First-principles data

r²SCAN gives tetragonal NiPtIr₆ (P4/nmm) a density of 20.77 g/cm³, a mean distance to the nearest neighbour of 2.675 Å, a lattice constant a of 3.831 Å, a lattice constant c of 15.33 Å and a mean distance from the Ir site to its 12 nearest neighbours of 2.710 Å.

r²SCAN+rVV10 predicts that orthorhombic PtZn₇Ni (Fmm2) has a calculated band gap of 0.0 eV.

PET-MAD-S 1.6 (machine-learned potential) predicts that LaYSn2Sb2O12 (P31m) (+0.75% biaxial strain in the (0001) plane) has an energy relative to the unstrained cell of 1.331 meV/atom and a mean in-plane stress, positive in tension of 2.078 GPa.

HSEsol gives triclinic C₁₄H₁₂N₂Se₄ (P-1) a density of states within about 0.4 eV of the Fermi level of 0.064 states/eV per atom.

r²SCAN gives SnGa4S7 (Pc) a lattice constant a of 7.305 Å, a lattice constant b of 6.412 Å, a lattice constant c of 12.50 Å, a density of 3.676 g/cm³, a mean distance to the nearest neighbour of 2.294 Å and a β of the conventional cell of 106.4 °. As measured, it has a = 7.269, b = 6.361, c = 12.408 Å (293 K, X-ray diffraction, on the paper's own axes) and a density of 3.757 g/cm³ (monoclinic, calculated from X-ray cell).

GGA-PBEsol gives rhombohedral Al₆N₅P (R3) an electron effective mass of 0.27 m_e.

HSE predicts that tetragonal CoPtNi₂Si₄ (I4mm) (I4mm order with 20% unlike pairs) has a density of states within about 0.4 eV of the Fermi level of 0.206 states/eV per atom.

MACE-MPA-0 (machine-learned potential) gives trigonal Pb₄Sn₂SeTe₅ (P3m1) a formation energy of -0.4 eV/atom.

r²SCAN predicts that CdRuGa (Cmcm) has a density of 9.070 g/cm³, a mean distance to the nearest neighbour of 2.534 Å, a lattice constant a of 4.446 Å and a lattice constant c of 4.509 Å.

TPSSh gives trigonal SnSb₄Te₇ (P-3m1) (remark: doubtful) a calculated smallest direct gap of 0.482 eV.

HSE predicts that wurtzite cadmium sulphide (P6₃mc) has a calculated band gap of 2.2 eV. Measurements on it find a band gap of 2.4 eV (bulk).

r²SCAN gives hexagonal CaMgGe (P-62m) (+2.4% uniaxial strain along [0001]) a reflectance at 589 nm of 57.97 %, a refractive index at 589 nm of 4.704, an extinction coefficient at 589 nm of 3.497, a refractive index at 193 nm of 0.858 and an extinction coefficient at 193 nm of 1.927.

SevenNet-l3i5 (machine-learned potential) gives tetragonal neptunium (P4/nmm) (+3.6% biaxial strain in the (001) plane, other dimensions held) an energy relative to the unstrained cell of 60.59 meV/atom and a mean in-plane stress, positive in tension of 12.57 GPa.

GGA-PBEsol gives tetragonal MoNi₉Bi₂ (P4/mmm) a density of states within about 0.4 eV of the Fermi level of 0.993 states/eV per atom.

HISS+SOC gives tetragonal HfV₃ (P4/nmm) (remark: doubtful: it relaxed to a cell whose proportions differ from the given one's by over 8%) a density of states within about 0.2 eV of the Fermi level of 0.999 states/eV per atom.

HSE predicts that Sr2UMgO6 (Fm-3m) has a calculated smallest direct gap of 4.186 eV and a hole mass (harmonic mean over directions) of 2.881 m_e.

MACE-MPA-0 (machine-learned potential) gives Hf3Ta4N7 (C2/m) a shear modulus (Hill average) of 95.12 GPa, a Young's modulus (Hill average) of 259.3 GPa, a Poisson's ratio (Hill average) of 0.363, a longitudinal speed of sound in a polycrystal of 5.572 km/s, a transverse speed of sound in a polycrystal of 2.584 km/s and an elastic Debye temperature of 386.1 K.

r²SCAN predicts that A15 Ta₃Sn (+1% biaxial strain in the (110) plane) has a density of 14.67 g/cm³, a mean distance to the nearest neighbour of 2.724 Å, a shortest distance from Sn to its first shell of neighbours of 2.961 Å, a longest distance from Sn to its first shell of neighbours of 2.981 Å and a strain normal to the (110) plane of -1.303 %.

GGA-PBEsol gives orthorhombic BaCuSi₂ (Cmcm) a bulk modulus of 71 GPa.

GAM gives high-temperature V3O5 (C2/c) (at 2.5 GPa) a density of states within about 0.4 eV of the Fermi level of 0.619 states/eV per atom, a spin polarisation near the Fermi level of 99.79 % and a largest spin moment on one atom of 1.819 μB. Experimentally, V3O5 (P2/c) at ambient pressure has an ordered moment of 0.67 μB (for V, 1.5 K, neutron powder diffraction).

SevenNet-0 (machine-learned potential) predicts that cubic K₂MnFeC₆N₆ (Fm-3m) (remark: without LO-TO splitting) has a highest zone-center phonon of 2122 cm-1.

r²SCAN+SOC gives rhombohedral TaTi₃Si₄C₈ (R3m) a density of states within about 0.4 eV of the Fermi level of 0.163 states/eV per atom.

PBEsol+DMFT predicts that orthorhombic Zr₂Ti₂Fe₂As₃ (Imm2) has a largest lasting moment of a d shell in the paramagnet of 1.381 μB, a largest instantaneous moment of a d shell of 2.104 μB and a mass enhancement of the quasiparticles of 3.229.

HSE gives tetragonal MnPt₄Zn (P4/mmm) (remark: not the ground state) a magnetic moment of 0.8 μB/atom.

r²SCAN gives orthorhombic Pt₅PdCo₆ (Immm) (+2.4% biaxial strain in the (001) plane, other dimensions held) a calculated band gap of 0.0 eV.

HSE gives Sr2HfPtO6 (C2/m) (at 20 GPa) an electron effective mass of 0.46 m_e.

WC gives Na3LuCl6 (R-3) an elastic constant C33 of 35.41 GPa, an elastic constant C44 of 11.68 GPa, a Poisson's ratio (Hill average) of 0.300, a longitudinal speed of sound in a polycrystal of 3.414 km/s, a transverse speed of sound in a polycrystal of 1.824 km/s and an elastic Debye temperature of 204.1 K.

r²SCAN predicts that Pb2MgSbBi (Cmc21) has a bulk modulus of 32 GPa.

DFT-LDA gives cubic Pb2ScNbO6 (Fm-3m) a hole mass (harmonic mean over directions) of 0.425 m_e.

HSE predicts that cubic vanadium(III) fluoride (Pm-3m) (spins parallel) (remark: doubtful: the run may have ended in a false, metastable or unconverged electronic or spin state) has a calculated band gap of 1.9 eV.

r²SCAN gives tetragonal MgTiRh₄Zn₂ (P4/mmm) (+1.2% shear strain between [100] and [001]) a mean distance to the nearest neighbour of 2.597 Å, a shortest distance from Ti to its first shell of neighbours of 2.588 Å and a longest distance from Ti to its first shell of neighbours of 2.621 Å.

vdW-DF3-opt1 gives trigonal GeSb₄S₇ (P-3m1) a volume of 23 Å³/atom.